First-principles data

cubic Sr4LiB3N6 (No. 229) by hybrid DFT (HSE06) → atomic volume 14.8 Å^3/atom [measured: volume 14.80 Å³/atom (diffraction)]
LaF3 (P63/m), Sr substituting for La, 1 in 12 by DFT (r2SCAN) → cell parameter a 6.267 Å, lattice parameter c 3.888 Å, average bond length at the dopant site (9 nearest neighbors) 2.533 Å, change in average atomic volume 0.232 %
monoclinic Cd6S5Te(100) surface (No. 5), 18.9 Å thick film by DFT-PBEsol → electron affinity χ 4.59 eV
orthorhombic PtNaRbAs2 (No. 63), Se-on-As substitution, sublattice concentration 1/16 by DFT-PBEsol → substitutional energy -0.43 eV
cubic AlCoMn2 (No. 216), Zn-on-Al substitution, 12.5% Zn doping by DFT (r2SCAN) (remark: doubtful: the run may have ended in a false, metastable or unconverged electronic or spin state) → total spin moment per cell 63 Bohr magnetons, max. atomic spin moment ms 3.636 Bohr magnetons
tetragonal Al3Pd2Nb (No. 123) by PET-OMat-S (machine-learned potential) (remark: without LO-TO splitting) → maximum zone-center phonon frequency (no LO-TO splitting) 310 cm-1
InGa2P2Sb (Cm), (010) surface, 6.2 Å film by hybrid DFT (HSE06) → theoretical lowest direct band-gap energy E_dir 1.270 eV
Pt3PdCo2Si6 (Pmm2) by DFT (r2SCAN) → atomic volume 13.3 Å^3/atom
orthorhombic Bi5Ba(100) surface (No. 71), 5.1 Å thick film by WC → E_vac − EF 3.73 eV
wurtz-stannite CdCu2SiS4, Sb-on-Si substitution, sublattice concentration 1/4 by DFT (LDA) (remark: doubtful: the moment doesn't fit the electron count, so bands are partly filled on this k-mesh) → total spin moment per cell 0.802 Bohr magnetons, max. atomic spin moment ms 0.169 Bohr magnetons
trigonal Co4WNb (No. 164), Ti-on-Nb substitution, sublattice concentration 1/6 by DFT-PBEsol → density of states within about 0.4 eV of the Fermi energy 1.493 states/eV per atom
trigonal V4Sr5O15 (No. 164) by hybrid DFT (HSE06) → ρ 5.168 g/cc, average distance from each atom to its closest neighbor 1.962 Å, cell parameter a 5.423 Å, lattice parameter c 11.12 Å, V–neighbour distance averaged over the 3 closest atoms 1.735 Å
wurtzite CdTe (P63mc), Fe substituting for Cd, 1 in 18 by r2SCAN+rVV10 → total spin moment per cell 4 Bohr magnetons, max. atomic spin moment ms 3.445 Bohr magnetons
Mg2CdHgSe4 (Cm), (010) surface, 4.3 Å film by hybrid DFT (HSE06) → ionisation energy 6.54 eV
rhombohedral LaRbS2(11-20) surface (No. 166), 8.5 Å thick film by DFT-PBEsol → theoretical bandgap energy 2.53 eV [measured: LaRbS2 (R-3m): band gap 3.84 eV (doped, band edge in photoluminescence excitation)]
tetragonal Al5CoRh4(110) surface (No. 123), 8.3 Å thick film by DFT-PBEsol → net spin moment 0.02 Bohr magnetons per atom
Ga3CoZr2, thin (10-10)-oriented layer, approximately 9 Å thick, indexed in the ordered unit cell, with Sn on the outermost Ga sites by DFT-PBEsol → average distance from each atom to its closest neighbor 2.644 Å, vertical distance between the top and bottom atoms 8.311 Å, nearest-neighbour distance from a substitution site to the rest of the slab 2.756 Å
monoclinic BiMgS2Br (No. 12) by hybrid DFT (HSE06) → theoretical bandgap energy 3.02 eV
Y6BSe3S2 (C2/m), (010) surface, 11.7 Å film by DFT-PBEsol → surface energy per unit area 1.00 J m-2
tetragonal CuTbSb2 (No. 129) by PBEsol+SOC → density of states within about 0.2 eV of the Fermi energy 1.925 states/eV per atom, max. atomic spin moment ms 5.628 Bohr magnetons, largest absolute orbital contribution to an atom's magnetic moment 1.800 Bohr magnetons [measured: ordered moment 7.8 μB (for Tb, 1.4 K, neutron powder diffraction)]
tetragonal Rh5MnSe8 (No. 119) by PBEsol+DMFT → largest long-lived d-shell local moment in the paramagnetic state 3.765 Bohr magnetons, largest instantaneous d-electron local moment 3.909 Bohr magnetons
Li9Sb2As (Immm) by MACE-MPA-0 (machine-learned potential) → atomic volume 16.6 Å^3/atom
orthorhombic Fe2VTaP2 (No. 31) by MS1 (remark: doubtful: it includes the strain energy of another functional's geometry) → energy relative to the composition-weighted average of VFeP and TaFeP in their Pnma forms 4.244 meV per atom
Ca4SnP (P4/mmm), (101) surface, 12.3 Å film by HISS+SOC → theoretical bandgap energy 0.00 eV
orthorhombic TiSb2P2 (No. 38) by rMS-RPBEl → density of states within about 0.4 eV of the Fermi energy 0.465 states/eV per atom
monoclinic ordered ScTe2.5S0.5 (No. 8) by OFR2 (remark: doubtful) → density of states within about 0.4 eV of the Fermi energy 0.273 states/eV per atom
monoclinic InBi2S4I (No. 12) by hybrid DFT (HSE06) → formation enthalpy -0.50 eV atom⁻¹
orthorhombic aluminum titanate (Al2TiO5) (No. 36), Zn-on-Al substitution (site 1 of 2), sublattice concentration 1/12 by DFT-PBEsol → theoretical largest energy gap near the Fermi level 2.855 eV, theoretical E_LUMO − E_HOMO 0.162 eV
monoclinic ZnHg3Cd4S8 (No. 6), In-on-Hg substitution (site 3 of 3), 16.7% In doping by DFT (r2SCAN) → cell parameter a 10.13 Å, b lattice parameter 4.126 Å, lattice parameter c 10.16 Å, average bond length at the dopant site (4 nearest neighbors) 2.507 Å, change in average atomic volume 0.950 %
orthorhombic CuYO3 (No. 57) by DFT-PBEsol → formation enthalpy -2.13 eV atom⁻¹
orthorhombic Ti4Pb3SrO12 (No. 38), Sb-on-Pb substitution (site 1 of 3), sublattice concentration 1/6 by DFT (r2SCAN) (remark: doubtful: the moment doesn't fit the electron count, so bands are partly filled on this k-mesh) → theoretical largest energy gap near the Fermi level 2.252 eV, theoretical E_LUMO − E_HOMO 0.000 eV
monoclinic Mo3WSe6Te2 (No. 8), As-on-Se substitution (site 1 of 3), sublattice concentration 1/12 by DFT-PBEsol (remark: doubtful: it includes the strain energy of another functional's geometry) → substitutional energy 1.39 eV